Computed values

| Formula | Symmetry | System | Theory | Remark | Result | observed |
|---|---|---|---|---|---|---|
| Sc2Al | P63/mmc | - | PBEsol | - | formation energy from the elements -0.36 eV atom⁻¹ | - |
| antiperovskite CNi3Zn | - | - | PBEsol | - | bulk modulus B0 220 GPa | - |
| ordered NaI0.5Br0.5 | P4/mmm | - | PET-OMAD-S (machine-learned potential) | - | bulk modulus B0 18 GPa | - |
| AlAs2B | R3m | - | PBEsol | - | S-wave velocity of the polycrystalline material 3.737 km s⁻¹; θD from the mean sound velocity 468.7 K | - |
| LuRu2Si2 | I4/mmm | - | PBEsol | - | bulk resistivity at room temperature 16.6 μΩ·cm | - |
| zinc silicon nitride | R3m | - | PET-OMAD-S (machine-learned potential) | - | C44 75.21 GPa; Poisson's ratio νH in the Hill approximation 0.281; longitudinal acoustic velocity (polycrystalline average) 7.988 km s⁻¹; S-wave velocity of the polycrystalline material 4.411 km s⁻¹; θD from the mean sound velocity 669.0 K | - |
| As2CaNi2 | I4/mmm | - | revTPSS | - | average DOS within approximately ±0.2 eV of the Fermi level 0.478 states/eV per atom | - |
| B3 zinc monoxide | - | +2.25% biaxial strain in the (001) plane | optB88-vdW | - | strain energy 2.937 meV atom⁻¹; mean in-plane normal stress in the tension-positive convention 1.823 GPa | - |
| Pd2AuCuSn | P3m1 | - | r²SCAN | - | calculated density 11.01 g/cm^3; average nearest-neighbour interatomic distance 2.619 angstrom; cell parameter a 4.380 angstrom; lattice constant c 5.376 angstrom; average distance from the Cu site to its 8 nearest neighbors 2.805 angstrom | - |
| yttrium hypocarbide | R-3m | - | PBEsol | - | bulk resistivity at room temperature 49.6 μΩ·cm | resistivity 217 μΩ cm (polycrystal, 300 K) |
| carborundum | P3m1 | at 2.5 GPa | HSE06 | - | theoretical Eg (direct) 3.926 eV | SiC (3C, F-43m) at ambient pressure: smallest direct gap 5.8 eV (X5v-X1c critical point transition, assigned with band calculation, reflectivity) |
| V2TaNbC4 | P4/mmm | - | MACE-MPA-0 (machine-learned potential) | without LO-TO splitting | highest optical phonon frequency at Γ 684 1/cm | - |
| Ba2ClN | R-3m | - | r²SCAN | - | cell parameter a 4.100 angstrom; lattice constant c 22.86 angstrom; calculated density 4.851 g/cm^3; average nearest-neighbour interatomic distance 2.923 angstrom | - |
| B2C2Sc | P4/mbm | - | PBEsol | without LO-TO splitting | highest optical phonon frequency at Γ 1421 1/cm | - |
| wurtzite boron monophosphide | - | - | LDA | - | V/N 11.3 Å³/atom | BP (F-43m): volume 11.68 Å³/atom (diffraction) |
| ordered InP0.75As0.25 | P-43m | - | PBEsol | - | Poisson's ratio νH in the Hill approximation 0.292; empirical Vickers hardness estimate 4.643 GPa; longitudinal acoustic velocity (polycrystalline average) 4.581 km s⁻¹; S-wave velocity of the polycrystalline material 2.482 km s⁻¹; θD from the mean sound velocity 278.1 K | - |